[r2SCAN+D3(BJ)] S in I4/mmm, at 2 GPa (remark: without LO-TO splitting): ω_max(Γ) = 756 1/cm [measured: S (Fddd) at ambient pressure: highest zone-centre phonon = 476.8 cm⁻¹ (vibrational spectroscopy below 20 K)]
[PET-OMat-S (machine-learned potential)] ZrPd8 in I4/mmm, no. 139 (remark: without LO-TO splitting): ω_max(Γ) = 190 1/cm